Calculated properties

ordered TiGe0.25Si1.75 (C2); DFT (PBEsol); cell volume per atom: 14 Å^3/atom
cubic AlP, under biaxial strain of +1.6% in the (110) plane; PBE0; theoretical bandgap energy: 3.0 eV [experiment: unstrained AlP (F-43m): band gap 2.45 eV (300 K, indirect)]
rhombohedral V2O3, at 15 GPa; PBE+rVV10L+U (remark: doubtful: differences from other cells or methods may come from unequal k-meshes, smearings or other settings); largest local spin magnetic moment μ_spin: 1.926 μB [experiment: V2O3 (R-3c) at ambient pressure: ordered moment 1.2 μB (for V)]
Sr2SnRuO6 (I4/m); DFT (PBEsol); formation energy from the elements: -2.1 eV atom⁻¹
ScPb2NbO6 (Amm2), under biaxial strain of +2% in the (001) plane; PBE0; theoretical bandgap energy: 4.5 eV [experiment: unstrained ScPb2NbO6 (alloy, Pm-3m): band gap 3.2 eV (optical absorption edge)]
CaPbSn2O6 (P4/mmm); DFT (PBE) (remark: doubtful: it includes the strain energy of another functional's geometry); formation energy from the elements: -1.6 eV atom⁻¹
As3GaN4 (P3m1); PET-MAD-S 1.6 (machine-learned potential); lowest zone-center optical phonon frequency (negative if imaginary): -34.80 cm⁻¹
ordered Sn0.3Ge0.4Si0.3 (Cm), under biaxial strain of +1.6% in the (100) plane; DFT (PBE); a: 13.89 Å; lattice parameter b: 4.272 Å; unit-cell edge length c: 10.46 Å; ρ_calc: 4.528 g/cc; average nearest-neighbor distance: 2.539 Å; shortest bond length from Sn to its first coordination sphere: 2.601 Å